Calculated properties

Compound & Symmetry & Case & Theory & Result & measured \\
\hline
tetragonal CuGaCl4 & I-4 & - & WC & lowest Γ-point phonon frequency excluding acoustic modes (imaginary reported as negative) 57.07 1/cm & - \\
orthorhombic CoNi3Cu4 & Cmm2 & - & PBEsol & lowest Γ-point phonon frequency excluding acoustic modes (imaginary reported as negative) 131.6 1/cm & - \\
tetragonal TiAg2Al5 & I4/mmm & - & PBEsol & lowest Γ-point phonon frequency excluding acoustic modes (imaginary reported as negative) 86.70 1/cm & - \\
monoclinic C20H8Cl4N2 & P21/c & at 2 GPa & r²SCAN+D3(BJ) & lowest Γ-point phonon frequency excluding acoustic modes (imaginary reported as negative) 33.33 1/cm & - \\
monoclinic C10H4Br2N4S4 & P21/c & at 3 GPa & r²SCAN+D3(BJ) & lowest Γ-point phonon frequency excluding acoustic modes (imaginary reported as negative) 41.35 1/cm & - \\
InAlS3 & R3c & - & PBEsol & lowest Γ-point phonon frequency excluding acoustic modes (imaginary reported as negative) 85.29 1/cm; mean electronic dielectric constant ε∞ 8.309; zero-frequency electronic refractive index (directional average) 2.883 & - \\
InAlTe2 & I-42d & - & PBEsol & lowest Γ-point phonon frequency excluding acoustic modes (imaginary reported as negative) 26.98 1/cm; mean electronic dielectric constant ε∞ 13.42; zero-frequency electronic refractive index (directional average) 3.664 & - \\
rhombohedral TlIn4I5 & R-3m & - & PBEsol & lowest Γ-point phonon frequency excluding acoustic modes (imaginary reported as negative) 24.64 1/cm & - \\
tetragonal Pb4As2O & I4mm & - & GAM & lowest Γ-point phonon frequency excluding acoustic modes (imaginary reported as negative) -53.88 1/cm & - \\
tetragonal ScAuAg & P4/mmm & - & PBEsol & lowest Γ-point phonon frequency excluding acoustic modes (imaginary reported as negative) 73.35 1/cm & - \\
rhombohedral InAl4PAs4 & R3m & - & PBEsol & lowest Γ-point phonon frequency excluding acoustic modes (imaginary reported as negative) 38.11 1/cm & - \\
tetragonal MgCd4Se5 & I-4 & - & PET-OMAD-S (machine-learned potential) & lowest Γ-point phonon frequency excluding acoustic modes (imaginary reported as negative) 44.96 1/cm & - \\
monoclinic Ca2GeSe4 & P21/m & - & PET-OMAD-S (machine-learned potential) & lowest Γ-point phonon frequency excluding acoustic modes (imaginary reported as negative) -67.19 1/cm & - \\
triclinic C14N2H6SeS & P1 & at 4.5 GPa & r²SCAN+D3(BJ) & lowest Γ-point phonon frequency excluding acoustic modes (imaginary reported as negative) 64.02 1/cm & - \\
orthorhombic TaSi3C4 & Amm2 & - & SevenNet-0 (machine-learned potential) & lowest Γ-point phonon frequency excluding acoustic modes (imaginary reported as negative) 130.7 1/cm & - \\
orthorhombic Cs4Ag2PAs & Amm2 & - & PBEsol & lowest Γ-point phonon frequency excluding acoustic modes (imaginary reported as negative) 38.72 1/cm & - \\
tetragonal AgBiS2 & P4mm & - & r2SCAN & lowest Γ-point phonon frequency excluding acoustic modes (imaginary reported as negative) -26.53 1/cm & - \\
rutile MgF2 & P42/mnm & biaxially strained by -3% in the (001) plane, cell otherwise fixed & PBEsol & lowest Γ-point phonon frequency excluding acoustic modes (imaginary reported as negative) 32.35 1/cm & - \\
monoclinic C7H10O5 & P21 & at 0.5 GPa & rVV10 & lowest Γ-point phonon frequency excluding acoustic modes (imaginary reported as negative) 54.08 1/cm & - \\
cubic AsAuF6 & Fm-3m & - & SevenNet-l3i5 (machine-learned potential) & lowest Γ-point phonon frequency excluding acoustic modes (imaginary reported as negative) -54.62 1/cm & - \\
LaScO3 & P3m1 & - & PBEsol & lowest Γ-point phonon frequency excluding acoustic modes (imaginary reported as negative) 133.7 1/cm; mean electronic dielectric constant ε∞ 5.080; zero-frequency electronic refractive index (directional average) 2.254; refractive index difference ne − no -0.054 & LaScO3 (Pnma): refractive index 2.15 (film, ellipsometry at 400 nm) \\
tetragonal ZrNi4Zn2Ge & P4/mmm & - & HSE06 & lowest Γ-point phonon frequency excluding acoustic modes (imaginary reported as negative) 58.81 1/cm & - \\
orthorhombic BeMg2SSe2 & Imm2 & - & r2SCAN & lowest Γ-point phonon frequency excluding acoustic modes (imaginary reported as negative) 67.72 1/cm & - \\
tetragonal K2Mg2SbBi & P4mm & - & PET-OMAD-S (machine-learned potential) & lowest Γ-point phonon frequency excluding acoustic modes (imaginary reported as negative) 61.44 1/cm & - \\